Computed values

Nb2WMo in P4/mmm, neutral Mo-on-Nb antisite, 32-atom cell, from the pure elements
functional: DFT-r2SCAN
formation energy: 0.00 eV

orthorhombic SrMg₄Ga₂ intermetallic in Cmmm
functional: DFT-PBEsol
average volume per atom: 23.4 Å³/atom

monoclinic Sr₂ZnNBi in P2₁/m, (010) surface, 6.3 Å film
functional: DFT-r2SCAN
calculated E_g (direct): 0.884 eV

tetragonal Ir₄Pt₅ intermetallic in I4/mmm
functional: MACE-MPA-0 (machine-learned potential)
average volume per atom: 15.0 Å³/atom

tetragonal Fe₃Pt₄Ni₅ intermetallic in P4̄m2, Cᵢ (q = 0), 48-atom cell, from the pure elements
functional: DFT-PBEsol
formation energy: 1.20 eV

tetragonal Mn₂Fe₅Al intermetallic in I4/mmm, (100) surface, 3.9 Å film
functional: HISS
remark: doubtful
work function φ: 4.42 eV

rhombohedral Ba₃Au₄ intermetallic in R3̄, Pt_Au (site 1 of 3), 1 in 16
functional: DFT-PBEsol
substitution energy: -0.15 eV

triclinic Hf₄Zr₃ScAl₁₂ intermetallic in P1
functional: DFT-PBEsol
mean density of states in a window of roughly ±0.4 eV centred on E_F: 0.592 states/eV per atom
formation energy referenced to the C2 phases of HfZrAl₃ and HfScAl₃: 3.513 meV/atom

K2Na2ThO4 in C2/m, (001) surface, 21.3 Å film
functional: DFT-HSE06
calculated E_g: 2.65 eV

Au3Cu in I4/mmm
functional: DFT-HSE06
calculated E_g: 0.00 eV
measured: Au3Cu (ordered L1_2, Pm-3m): band gap = 0 eV (metallic, no gap)

orthorhombic MgSc₃In intermetallic in Cmcm, (001) surface, 9.3 Å film
functional: DFT-r2SCAN
mean nearest-neighbour distance: 3.045 Å
film thickness measured between the outermost atomic centers: 7.319 Å
shortest interatomic distance: 3.004 Å

tetragonal LaYCu₂O₂Te₂ in P4mm, As_Te (site 1 of 2), 1 in 8
functional: DFT-r2SCAN
substitution energy: 0.53 eV

IrCu in C2/m, (010) surface, 8.0 Å film
functional: DFT-HSE06
remark: doubtful: it includes the strain energy of another functional's geometry
γ_surf: 2.03 J m⁻²

C54-TiSi₂, Pb_Si, 1 in 24
functional: DFT-r2SCAN
substitution energy: 2.48 eV

gaspéite (NiCO₃)
functional: DFT-r2SCAN
remark: not the ground state
largest single-site spin moment (m_max): 1.704 μB
measured: ordered moment = 1.9 μB (for Ni, at 4.5 K, by neutron diffraction, on a powder)

1T-VSe₂, Sn_V, 1 in 9
functional: rev-vdW-DF2
remark: not the ground state; doubtful
substitution energy: 1.83 eV

hexagonal SmAgPb intermetallic in P6₃mc, (101̄0) surface, 4.2 Å film
functional: PET-OMat-S (machine-learned potential)
γ_surf: 0.91 J m⁻²

WMo3S4Te4 in Pmm2, neutral Mo vacancy (next to 2 S), 24-atom cell, from the pure elements
functional: r2SCAN+rVV10
formation energy: 4.15 eV

Ti5Pt4Pd in P4/mmm, (110) surface, 5.9 Å film
functional: EAM (force field)
γ_surf: 1.69 J m⁻²

B2 PdCu, Mo_Cu, 1 in 16
functional: r2SCAN+rVV10
substitution energy: 0.24 eV

rhombohedral SrPdNiZn intermetallic in R3m, (112̄0) surface, 8.5 Å film
functional: DFT-PBEsol
mean density of states in a window of roughly ±0.2 eV centred on E_F: 0.476 states/eV per atom

trigonal SrAu₂AgZn₂ intermetallic in P3̄m1
functional: PET-MAD-S 1.6 (machine-learned potential)
enthalpy of formation: -0.45 eV atom⁻¹

monoclinic FePt₂Ni intermetallic in C2/m
functional: HSE12s
remark: doubtful: the cell isn't fully relaxed
net spin moment: 1.40 μ_B/atom

In3GaP2Sb2 in R3m, (11-20) surface, 10.8 Å film
functional: r2SCAN+D3(BJ)-ATM
γ_surf: 0.62 J m⁻²